Calculated properties

- stannite Cu₂HgSiTe₄ in I4̄2m, no. 121: r²SCAN+rVV10 bulk modulus 57 GPa
- Ti₈CuAg₃ in P4/mmm, no. 123: r2SCAN bulk modulus 124 GPa
- Sr₄GaSn₃ in Pmm2, no. 25: r2SCAN bulk modulus 36 GPa
- V₂(SO₄)₃ in C2/c, no. 15: r²SCAN+U bulk modulus 78 GPa
- LaZn3P3 in P63/m: r2SCAN bulk modulus 62 GPa
- AgMgF₆ in P3̄1c, no. 163: r2SCAN bulk modulus 45 GPa
- MoIrZn in P4mm, no. 99: r2SCAN bulk modulus 214 GPa
- BaSr₂SnS₄ in Imma, no. 74: r²SCAN+rVV10 bulk modulus 54 GPa
- MgZrIrCu in F-43m: r2SCAN bulk modulus 146 GPa
- CaY₃Se₄ in I4/mmm, no. 139: r2SCAN bulk modulus 76 GPa
- HfTeS4 in P2/m: r²SCAN+rVV10 bulk modulus 35 GPa
- Rb₂W₃O₉(TeO₃) in P31c, no. 159: r2SCAN bulk modulus 58 GPa
- spinel MgFe₂O₄: r²SCAN+U bulk modulus 174 GPa [experiment: bulk modulus 170.5 GPa (spinel, 300 K, powder XRD equation of state)]
- Ca₂Sc₂Si₂O in I4/mmm, no. 139: r2SCAN bulk modulus 75 GPa
- Ni(N₂H₅)₂(SO₄)₂ in P1̄, no. 2: r²SCAN+U+rVV10 bulk modulus 52 GPa
- Ho3Ga5O12 in Ia-3d: r2SCAN bulk modulus 181 GPa
- BaCaPdSi₃ in Fmmm, no. 69: r2SCAN bulk modulus 68 GPa
- CaLaGa₄ in Immm, no. 71: r2SCAN bulk modulus 63 GPa
- SrNi₄Ga₆ in P6̄m2, no. 187: r2SCAN bulk modulus 113 GPa
- Ca5Ge3O in I4/mcm: r2SCAN bulk modulus 42 GPa
- Ag₃NbS₄ in Pmn2₁, no. 31: r2SCAN bulk modulus 53 GPa
- Ru2ZnSn in Fm-3m: r2SCAN bulk modulus 203 GPa
- YAu₂Sn in Fm3̄m, no. 225: r2SCAN bulk modulus 99 GPa
- NbVO₄ in C2/c, no. 15: r²SCAN+U bulk modulus 182 GPa
- Sc7Sb in Fm-3m: r2SCAN bulk modulus 61 GPa
- Sc₄MgHf in P4/mmm, no. 123: r2SCAN bulk modulus 60 GPa
- cubic Laves phase NbCo₂: r2SCAN bulk modulus 211 GPa
- Mg₃HfZn₄ in I4/mmm, no. 139: r2SCAN bulk modulus 70 GPa
- LaYAs₂ in R3̄m, no. 166: r²SCAN+rVV10 bulk modulus 77 GPa
- K₂Th(AsO₄)₂ in P2₁/c, no. 14: r2SCAN bulk modulus 49 GPa
- Ti₂FeCoIr₂Ga₂ in P4̄m2, no. 115: r2SCAN bulk modulus 221 GPa
- Er₃CuGeS₇ in P6₃, no. 173: r2SCAN bulk modulus 68 GPa